crystal  space group  case  theory  remark  result  observed
DyNiAl2  Cmcm  -  DFT (r2SCAN)  -  mass density 6.50 g/cc; E_compound − E_competing phases -33 meV per atom; total DOS at the Fermi energy 0.39 per eV per atom  -
ZrW3N4  Pm-3m  -  DFT (r2SCAN)  -  cell volume per atom 11 Å3/atom  -
Al2CoZr6  P-62m  -  DFT (r2SCAN)  the magnetic order is undecided  net magnetization 0.1 μB/atom  -
LiNiSn  P63/mmc  -  DFT (r2SCAN)  -  G 36 GPa; Young's modulus 96 GPa  -
Sc3Ga  P63/mmc  -  DFT (r2SCAN)  -  mass density 4.03 g/cc; E_compound − E_competing phases 27 meV per atom; cohesive energy per atom 4.11 eV/atom; total DOS at the Fermi energy 0.72 per eV per atom  -
ceria (cerium(IV) oxide)  Fm-3m  (111) face  DFT (r2SCAN)  -  surface energy 0.9 J m⁻²  CeO2 (Fm-3m): mean surface energy = 0.86 J/m² (surface enthalpy, hydrated surface, averaged over facets, calorimetry on nanoparticles)
Ba2MgH6  P-3m1  -  DFT (r2SCAN)  -  mass density 3.99 g/cc; E_compound − E_competing phases -23 meV per atom; cohesive energy per atom 2.77 eV/atom  -
TbCoGa4Ge  P4/mmm  -  DFT (r2SCAN)  4f moments left out  net magnetization 0.0 μB/atom  -
Na3AsS4  I-43m  -  AFQMC on cohesion (against r²SCAN+rVV10)  -  auxiliary-field quantum Monte Carlo correction to the cohesive energy -0.01 eV/atom  -
BaRh2Ge2  I4/mmm  -  revTPSS  -  mass density 7.86 g/cc; total DOS at the Fermi energy 0.25 per eV per atom  -
Al3GaMn  Imma  -  DFT (r2SCAN)  -  ΔHf -0.1 eV/atom  -
LiScSn2  P4/mmm  -  DFT (r2SCAN)  -  mass density 5.61 g/cc; E_compound − E_competing phases 12 meV per atom; cohesive energy per atom 3.52 eV/atom; total DOS at the Fermi energy 0.39 per eV per atom  -
zircon (ZrSiO4)  -  -  the RPA on formation and cohesion (on r²SCAN's orbitals)  -  cohesive energy E_coh from ACFDT-RPA 6.78 eV/atom  -
Li2Pt  P6/mmm  -  DFT (r2SCAN)  -  cell volume per atom 13 Å3/atom  volume = 13.46 Å³/atom (diffraction)
Co5Ti3  Im-3m  double counting: fixed, bands: pbesol, kelvin: 600  PBEsol+DMFT at 600 K with a fixed double counting  -  proportion of states on the magnetic ions at the poorer edge of the DMFT band gap, defined as 0 if the gap is absent or set by a broad band 0.00 %  -
Ca2Ir6B  Fm-3m  -  DFT (r2SCAN)  -  net magnetization 0.0 μB/atom  -
ordered CuIn0.5Al0.5S2  I-4  -  hybrid DFT (HSE06)  -  theoretical band gap 2.1 eV  -
Cs2NaSb  Fm-3m  -  hybrid DFT (HSE06)  without spin-orbit coupling  theoretical band gap 0.1 eV  -
spinel LiTi2O4  Fd-3m  -  DFT (r2SCAN)  -  G 74 GPa; Young's modulus 189 GPa  -
C2F6Te2  P21/c  (001) face  r²SCAN+D4  -  surface energy 0.1 J m⁻²  -
C2Cr2V  Cmcm  -  DFT (PBEsol)  -  cell volume per atom 9 Å3/atom  volume = 9.27 Å³/atom (diffraction)
Ba2FN  R-3m  -  r²SCAN+rVV10  -  cell volume per atom 22 Å3/atom  -
Fe3Sn7  Im-3m  (111) face  DFT (r2SCAN)  -  surface energy 0.6 J m⁻²  -
CuP2Se  Pbca  -  DFT (r2SCAN)  -  net magnetization 0.0 μB/atom  -